Computed values

Mo₄S₃SeTe₄ (P3m1); rVV10 (remark: without LO-TO splitting); highest-frequency Γ mode without LO–TO splitting: 345 1/cm
orthorhombic CaF₂; hybrid DFT (HSE06) (remark: without LO-TO splitting); highest-frequency Γ mode without LO–TO splitting: 420 1/cm [measured: CaF2 (fluorite, Fm-3m): highest zone-centre phonon 320 cm⁻¹ (Raman spectroscopy)]